Calculated properties

Task: estimate the MACE-MPA-0 (machine-learned potential) result for rhombohedral Ba4BiO6 (R-3c, no. 167).
Answer: average volume per atom 19.8 Å³ per atom

Q: What does BEEF-vdW give for orthorhombic CGe5Si4 (Imm2, no. 44) (+1% (001) biaxial strain, out-of-plane dimension fixed)?
A: The electronic density of states near the Fermi level (within about 0.2 eV) is 0.073 states/eV per atom.

Task: estimate the WC result for tetragonal Al4FeIr2 (I4/mmm, no. 139).
Answer: electronic density of states near the Fermi level (within about 0.4 eV) 0.351 states/eV per atom

Task: estimate the GGA-PBEsol result for tetragonal Co2Mn (I4/mcm, no. 140).
Answer: net magnetization 0.84 μ_B/atom

Task: estimate the GGA-PBEsol result for orthorhombic Mg3PbSe2Te2 (Fmm2, no. 42).
Answer: formation energy -0.79 eV/atom

Task: estimate the DFT-LDA result for orthorhombic CoPd (Pmma, no. 51) (at a pressure of 20 GPa).
Answer: electronic density of states near the Fermi level (within about 0.2 eV) 1.066 states/eV per atom, Fermi-surface average of vF 2.760 10⁵ m/s, spin polarisation near the Fermi level -74.69 % and highest spin moment of any atom 1.747 Bohr magnetons
Measurements on CoPd (alloy, Fm-3m) at ambient pressure find an ordered moment of 2 μB (for Co, neutron diffuse scattering).

Task: estimate the r²SCAN result for monoclinic Mo3Ta2V2 (C2/m, no. 12).
Answer: electronic density of states near the Fermi level (within about 0.2 eV) 0.727 states/eV per atom

Q: What does r²SCAN+D3(BJ) give for cubic helium (He) (Fm-3m, no. 225) (at a pressure of 4.5 GPa)?
A: The theoretical direct gap Eg,dir is 20.53 eV.

Task: estimate the GW (G0W0 from PBEsol) result for monoclinic O8Pb3Sr2 (C2/m, no. 12) (lattice parameters set to Sr2Sn3O8 values).
Answer: theoretical direct gap Eg,dir 3.080 eV

Q: What does OFR2 give for hexagonal Au2Lu (P6/mmm, no. 191)?
A: The electronic density of states near the Fermi level (within about 0.2 eV) is 0.602 states/eV per atom and the Fermi-surface average of vF is 5.946 10⁵ m/s.

Task: estimate the DFT-LDA result for orthorhombic AsCMo3 (Cmcm, no. 63) (remark: doubtful: it includes the strain energy of another functional's geometry).
Answer: formation energy -0.14 eV/atom

Task: estimate the GGA-PBEsol result for tetragonal Ir4Mn5 (I4/mmm, no. 139) (remark: not the ground state; doubtful).
Answer: electronic density of states near the Fermi level (within about 0.2 eV) 0.853 states/eV per atom, spin polarisation near the Fermi level 15.47 % and highest spin moment of any atom 2.443 Bohr magnetons

Task: estimate the r²SCAN-L result for monoclinic Ag3NbPdPt (Pm, no. 6) (Pm-ordered).
Answer: electronic density of states near the Fermi level (within about 0.4 eV) 0.662 states/eV per atom

Task: estimate the GGA-PBEsol result for tetragonal CoFe2Zn (P4mm, no. 99).
Answer: average volume per atom 11.4 Å³ per atom

Task: estimate the r²SCAN result for orthorhombic AlCo3IrTi3 (C222_1, no. 20).
Answer: formation energy -0.67 eV/atom

Q: What does r²SCAN give for Np2Te5 (P42/nmc) (remark: doubtful: the k-mesh, or the interpolation on it, may be too coarse)?
A: The highest spin moment of any atom is 3.503 Bohr magnetons.